Measurements on Ba2NaOsO6 (Fm-3m) find a = 8.261 Å (90 K, time-of-flight neutron powder diffraction). Within GGA-PBE, Ba2NaOsO6 (space group Fm-3m) is found to have a cell parameter a of 8.365 angstrom, a D_calc of 6.626 g/cm3 and a mean NN distance of 2.154 angstrom.
Within r²SCAN, CoNi3GeSi3 (space group Pm) (+2% (010) biaxial strain) is found to have a density of states N(E) averaged over approximately E_F ± 0.2 eV of 0.282 states/eV per atom, a strain energy E_s of 3.294 meV per atom and an average of the two in-plane principal stresses (tension taken as positive) of 1.984 GPa.
Within PBE+U, Bi4CoAl7O18 (space group P2) is found to have a V/N of 12 A^3/atom.
hexagonal GeO2 (+2% (0001) biaxial strain) was studied in SevenNet-0 (machine-learned potential), where its strain energy E_s equals 2.096 meV per atom and its average of the two in-plane principal stresses (tension taken as positive) equals 1.139 GPa.
Ba2TiSnO6 (space group P4/mmm) (under 8 GPa pressure) was studied in HSE03, where its calculated direct band gap equals 4.275 eV.
Within HSE06@PBE, a 2D sheet of GeBiSbTe4 (+1% equibiaxial in-plane strain) is found to have a calculated direct band gap of 0.961 eV.
Within MACE-MPA-0 (machine-learned potential), SmCo2Ge2 (space group I4/mmm) (-2.4% (001) biaxial strain) is found to have a strain energy E_s of 9.585 meV per atom and an average of the two in-plane principal stresses (tension taken as positive) of -3.903 GPa.
Within MACE-MPA-0+D3(BJ) (machine-learned potential), CdHgS2 (space group F-43m) is found to have a ΔE relative to the R3m configuration of 0.089 meV per atom.
Within GGA-PBE, CaCdAsI (space group Pmm2) (at 1 GPa) (remark: doubtful) is found to have a directionally averaged hole effective mass (harmonic mean) of 1.846 m_0.
L12 PtNi3 (space group Pm-3m) (on the lattice of PtCu3) was studied in PET-OMat-S (machine-learned potential), where its longitudinal wave speed c_L in a polycrystal equals 4.462 km/s, its polycrystalline transverse sound velocity equals 2.389 km/s and its Debye temperature from elastic constants equals 339.2 K.
Within r²SCAN, WMoN2 (space group Pmm2) (+3% (001) biaxial strain) is found to have a density of states N(E) averaged over approximately E_F ± 0.2 eV of 0.539 states/eV per atom and a mean Fermi speed of 5.243 10⁵ m/s.
Experimentally, PVO4 (Cmcm) has an ordered moment of 0.8 μB (for V, at 2 K, by neutron diffraction, on a powder). CrVO4-type PVO4 (space group Cmcm) (spins ferromagnetic) was studied in LAK, where its largest local spin magnetic moment μ_spin equals 1.885 μ_B.
Within GGA-PBEsol, a 2D sheet of MoSSe (remark: doubtful) is found to have an ionization energy of 5.3 eV.
Within rev-vdW-DF2, GeO (space group P4/nmm) (at 1.5 GPa) is found to have a V/N of 14 A^3/atom.
Within GGA-PBEsol, LiMnO2 (space group Fddd) (-0.75% (001) biaxial strain) (remark: doubtful) is found to have an average electron effective mass of 1.72 m_0.
Within GGA-PBE, Lu2GaAlO6 (space group Cm) is found to have an average electron effective mass of 0.35 m_0.
Zr5Al2C3 (space group R-3m) was studied in SevenNet-l3i5 (machine-learned potential), where its G_VRH equals 73.25 GPa, its aggregate Young's modulus Y (VRH) equals 184.9 GPa, its stiffness matrix element C11 equals 237.3 GPa, its stiffness matrix element C12 equals 86.10 GPa, its stiffness matrix element C13 equals 81.03 GPa and its stiffness matrix element C33 equals 198.3 GPa.
Within rev-vdW-DF2, Mo2SeTe3 (space group P3m1) (+1.5% biaxial strain in the (0001) plane) is found to have a directionally averaged hole effective mass (harmonic mean) of 1.371 m_0 and an average of the two in-plane principal stresses (tension taken as positive) of 2.325 GPa.
Within r²SCAN, MnFe5Sn2Ge2 (space group Cm) is found to have a magnetization M of 1.4 Bohr magnetons per atom.
Measurements on unstrained Ag5PS4Cl2 (Amm2) find a band gap of 2.71 eV (powder, UV-vis-NIR diffuse reflectance). Ag5PS4Cl2 (space group Amm2) (+2.25% shear, axes [001] and [100]) was studied in GGA-PBEsol, where its calculated VBM–CBM gap equals 1.3 eV.
Within LAK, Ta3NiC4 (space group Immm) (remark: doubtful: it includes the strain energy of another functional's geometry) is found to have a formation energy from the elements of -0.1 eV atom⁻¹.
InGaTe2 (space group R3m) was studied in PBE+D3(BJ), where its D_calc equals 5.625 g/cm3, its mean NN distance equals 2.697 angstrom, its cell parameter a equals 4.197 angstrom, its c-axis lattice parameter equals 25.54 angstrom and its Te-site bond length averaged over the 3 nearest neighbours equals 2.775 angstrom.
Within revPBE, Cs2Zn3N2S (space group P6/mmm) is found to have a calculated VBM–CBM gap of 0.8 eV.
Within HSEsol, HgPbSe2 (space group P3m1) is found to have a calculated VBM–CBM gap of 1.0 eV.
Within GGA-PBE, AgCuCoSn (space group F-43m) (under 5 GPa pressure) (remark: doubtful) is found to have a largest local spin magnetic moment μ_spin of 0.511 μ_B.
Within GGA-PBE, Ba2PbHf3O9 (space group P4/mmm) ((110) biaxial strain, ε_∥ = +1.5%, ε_⊥ = 0) is found to have an average electron effective mass of 0.91 m_0.
Within GGA-PBEsol, SnGeSi2O8 (space group P3) (under 6 GPa pressure) is found to have an average electron effective mass of 0.51 m_0.
Within GGA-PBE, ZrVCo6 (space group P6_3/mmc) is found to have a V/N of 12 A^3/atom.
SnPtS4 (space group P2/m) (+1% biaxial strain in the (100) plane) was studied in r2SCAN+rVV10 (remark: doubtful: it includes the strain energy of another functional's geometry), where its strain energy E_s equals 4.676 meV per atom.
AgNiSiO4 (space group P2_12_12_1) was studied in r²SCAN, where its magnetization M equals 0.0 Bohr magnetons per atom.
As measured, InTe (I4/mcm) has a bulk modulus of 28.7 GPa (high-pressure diffraction). Within PBE+D3(BJ), InTe (space group P6_3/mmc) (at the lattice parameters of InSe) is found to have a compression modulus of 60 GPa.
ZrSiC2 (space group P63mc) (-1% biaxial strain in the (10-10) plane) was studied in GGA-PBE (remark: doubtful: the k-points may have missed a band edge, or a crossing of bands), where its calculated VBM–CBM gap equals 0.7 eV.